Task: estimate the MACE-MPA-0 (machine-learned potential) result for Cr₂MoO₉ (Cmmm, no. 65).
Answer: V/N 14.5 Å^3/atom

Task: estimate the GFN1-xTB (tight binding) result for SnSi₂Ge₃ (Cm, no. 8) (44% unlike-species pairs, Cm ordering).
Answer: V/N 24.5 Å^3/atom

Task: estimate the PBEsol result for 4H-Si.
Answer: V/N 20.3 Å^3/atom
Measurements on Si (Fd-3m) find a volume of 20.02 Å³/atom (diffraction).

Task: estimate the SevenNet-0 (machine-learned potential) result for LaCo2As2 (I4/mmm) (+3% biaxial strain in the (001) plane).
Answer: V/N 17.5 Å^3/atom
Experimentally, unstrained LaCo2As2 (I4/mmm) has a volume of 17.21 Å³/atom (298 K, diffraction).

Task: estimate the PBEsol result for MnAl₂O₄ spinel (-1.6% equibiaxial strain in (001)).
Answer: V/N 9.7 Å^3/atom

Q: What does AM05 give for Sc3AlN4 (C2/m)?
A: The V/N is 10.5 Å^3/atom.

Q: What does PBEsol give for rock-salt LaP (Fm-3m) (-3% biaxial strain in the (001) plane)?
A: The V/N is 25.4 Å^3/atom.
As measured, unstrained LaP (Fm-3m) has a volume of 27.34 Å³/atom (diffraction).

Q: What does PET-OMat-S (machine-learned potential) give for hexagonal WC (P6̄m2, no. 187) (-4.5% equibiaxial strain in (0001))?
A: The V/N is 9.8 Å^3/atom.
As measured, unstrained WC (P-6m2) has a volume of 10.38 Å³/atom (diffraction).

Task: estimate the PBEsol result for CaSrZr2O6 (P4/mmm).
Answer: V/N 13.9 Å^3/atom

Q: What does PET-MAD-S 1.6 (machine-learned potential) give for Zr4CoAu (I422)?
A: The V/N is 19.8 Å^3/atom.

Q: What does SevenNet-l3i5 (machine-learned potential) give for Cr3AlB4 (Pmmm) (-1.5% uniaxial strain along [010])?
A: The V/N is 8.7 Å^3/atom.
Experimentally, unstrained Cr3AlB4 (Pmmm) has a volume of 8.83 Å³/atom (diffraction).

Q: What does PBEsol give for hexagonal La₂O₂S (uniaxially strained by -2.4% along [0001])?
A: The V/N is 19.0 Å^3/atom.
When unstrained La2O2S (P-3m1) is measured, the volume is 19.70 Å³/atom (diffraction).